Calculated properties

ordered Mg0.4Cd0.2Zn0.4Te (I-4m2); DFT (LDA); mean atomic volume 30.8 Å^3/atom
Mn2As (P4/nmm), +3% uniaxial strain along [100]; DFT-HSE06; mean atomic volume 18.1 Å^3/atom; vs expt.: unstrained Mn2As (P4/nmm): volume = 14.86 Å³/atom (diffraction)
SrRhGe3 (I4mm), at 5 GPa; DFT-r2SCAN; mean atomic volume 19.1 Å^3/atom
indium oxide (In2O3) (Pbcn), +1.5% (010) biaxial strain; DFT-r2SCAN; mean atomic volume 12.5 Å^3/atom; vs expt.: unstrained In2O3 (R-3c): volume = 12.61 Å³/atom (diffraction)